DFT results

Formula & Symmetry & lab value & Theory & Remark & net magnetization [Bohr magnetons per atom] \\
\hline
As3CoCu2Ge & #129 & - & r²SCAN+rVV10 & - & 0.00 \\
HfSe4Te & #36 & - & r²SCAN+rVV10 & - & 0.00 \\
Ga3Si4Sr2 & #8 & - & DFT (r2SCAN) & - & 0.00 \\
CoO5Sr2Y & #1 & - & r²SCAN+U & - & 0.00 \\
Cu4O4STe & #2 & - & r²SCAN+rVV10 & the magnetic order is undecided & 0.05 \\
GeV8W & #12 & - & DFT (r2SCAN) & - & 0.15 \\
alpha-Ga2O3 & #167 & - & DFT (r2SCAN) & - & 0.00 \\
Al2N3Sc & #194 & - & DFT (r2SCAN) & - & 0.00 \\
AsF3MnPt2 & #7 & - & r²SCAN+rVV10 & - & 0.00 \\
CuRb2S2 & #71 & - & r²SCANh & - & 0.00 \\
Nb4P3N & C2/m & - & r²SCAN+rVV10 & - & 0.00 \\
O6PtSi2 & #136 & - & DFT (r2SCAN) & - & 0.00 \\
Ag2AsCuS4 & #121 & - & DFT (r2SCAN) & - & 0.00 \\
BaCu2O4 & #65 & - & SCAN & - & 0.00 \\
Ba2SmMgN3 & P212121 & - & DFT (r2SCAN) & 4f moments left out & 0.00 \\
Fe2MnS4 & #82 & - & DFT (r2SCAN) & - & 0.71 \\
P2PtTi3 & #63 & - & r²SCAN+rVV10 & - & 0.00 \\
GeMo2N4 & #119 & - & DFT (r2SCAN) & - & 0.00 \\
AlCo2Ge & #225 & - & DFT (r2SCAN) & - & 0.34 \\
Ge2W & #139 & - & DFT (r2SCAN) & - & 0.00 \\
LaN4ScSr3 & #14 & - & DFT (r2SCAN) & - & 0.00 \\
Ag2GeIn & #216 & - & DFT (r2SCAN) & - & 0.00 \\
InMo2N3 & #187 & - & DFT (r2SCAN) & - & 0.00 \\
CuNa4O3 & #8 & - & r²SCAN+U & - & 0.00 \\
B2Fe8LuMg & #191 & - & DFT (r2SCAN) & - & 1.49 \\
Se4TeTi2V & #12 & - & r²SCAN+rVV10 & - & 0.06 \\
Ba3Ru2O7 & I4/mmm & - & DFT (r2SCAN) & the magnetic order is undecided & 0.34 \\
Ga2O6TiZn & #44 & - & DFT (r2SCAN) & - & 0.00 \\
AgSbTeS & R3m & - & vdW-DF3-opt2 & - & 0.00 \\
Au4V & #87 & saturation moment per atom 0.2013 μB (pulsed-field magnetization) & DFT (r2SCAN) & - & 0.00 \\
Au3Ni2Y & #191 & - & DFT (r2SCAN) & - & 0.00 \\
SrCaAg2Bi2 & P21/m & - & r²SCAN+rVV10 & - & 0.00 \\